- trigonal Se in No. 152: PBEsol+D3 computed band gap 0.36 eV; vs measured: band gap 1.8 eV (grey (trigonal))
- (11-20) hexagonal STi surface in No. 187, 11.4-Å-thick slab: DFT (PBEsol) computed band gap 0.00 eV
- AlN, (11-20)-oriented film, ~11 Å thick: rSCAN computed band gap 3.46 eV
- Al5In3P4As4 in P1: DFT (PBE) computed band gap 1.28 eV
- orthorhombic PSi in No. 36, two-dimensional crystal, 2 monolayers: r2SCAN+D3(BJ) computed band gap 1.77 eV; vs measured: bulk PSi (Cmc21): band gap 1.71 eV
- rhombohedral S2W, two-dimensional crystal, number of layers: 1: rev-vdW-DF2 computed band gap 1.89 eV; vs measured: S2W (R3m): optical gap 2.12 eV (nanostructure, 1 layer, 12 K, reflection contrast)
- orthorhombic LiNa2 in No. 63: DFT (PBEsol) computed band gap 0.00 eV
- Pb2SnSeTe2 in P-3m1, (10-10) surface, 15.7 Å film: DFT (LDA) computed band gap 0.38 eV
- 1T-Se2Sn in No. 164, two-dimensional crystal, 4 monolayers: vdW-DF-cx computed band gap 0.53 eV; vs measured: bulk Se2Sn (1T layered hexagonal (trigonal), P-3m1): band gap 1.0 eV (optical absorption)
- (0001) β-Ge3N4 surface, 7.7-Å-thick slab: DFT (LDA) computed band gap 0.81 eV
- Al3PAs2 in I-4m2, (100) surface, 4.0 Å film: DFT (PBEsol) computed band gap 1.89 eV
- monoclinic ordered BeZn0.5Cd0.5O2 in No. 6: GW (G0W0 from PBE) computed band gap 2.91 eV
- (001) orthorhombic AsZn surface, 3.8-Å-thick slab: rev-vdW-DF2 computed band gap 0.97 eV; vs measured: bulk AsZn (Pbca): band gap 0.9 eV (diffuse reflectance)
- Janus SSeSn, two-dimensional crystal, number of layers: 1: r2SCAN+D3(BJ) computed band gap 1.23 eV; vs measured: SSeSn (alloy, P-3m1): band gap 1.59 eV (nanostructure, diffuse reflectance)
- α-alane (AlH3), (11-20) surface plane, 11.2-Å-thick slab: PBE0@PBE computed band gap 3.48 eV; vs measured: bulk AlH3 (R-3c): optical gap 3.72 eV (powder, UV-vis diffuse reflectance absorption edge)
- monoclinic NbNiO4 in No. 13: DFT (PBEsol) computed band gap 0.00 eV